Simulation summary

GaIn5PAs5 (P3m1) was studied in GFN1-xTB (tight binding), where its volume equals 26.8 Å³/atom.

SiGe (P21/m) (+1.2% biaxial strain in the (001) plane) was studied in Tersoff (force field), where its volume equals 21.6 Å³/atom.

As measured, BaF2 (Fm-3m) has a volume of 19.86 Å³/atom (diffraction). cubic BaF2 (Fm-3m) was studied in LDA, where its volume equals 18.7 Å³/atom.

Within LDA, Zr4CN3 (Cmmm) is found to have a volume of 11.9 Å³/atom.

ZnSn2CdO4 (Pmm2) (at 9 GPa) was studied in r2SCAN+D3(BJ), where its volume equals 13.9 Å³/atom.

Al2In3P3As2 (Cm) was studied in PET-OMat-S (machine-learned potential), where its volume equals 25.1 Å³/atom.

When unstrained Te (P3121) is measured, the volume is 34.00 Å³/atom (diffraction). trigonal Te (-0.75% uniaxial strain along [11-20]) was studied in PBE+D3(BJ), where its volume equals 31.7 Å³/atom.

Within MACE-MPA-0 (machine-learned potential), TaSbS5 (I4mm) is found to have a volume of 35.5 Å³/atom.

As measured, unstrained CdSe (P63mc) has a volume of 28.05 Å³/atom (diffraction). Within SCAN, wurtzite CdSe (+2% uniaxial strain along [0001]) is found to have a volume of 29.0 Å³/atom.

Experimentally, unstrained TiO2 (I41/amd) has a volume of 11.17 Å³/atom (diffraction). anatase TiO2 (I41/amd) (-1.6% biaxial strain in the (100) plane) was studied in r2SCAN, where its volume equals 11.2 Å³/atom.

Within MACE-MPA-0 (machine-learned potential), Al3Cu4PtRu4 (Cm) is found to have a volume of 13.4 Å³/atom.

ZrSiC2 (R3m) was studied in LDA, where its volume equals 12.8 Å³/atom.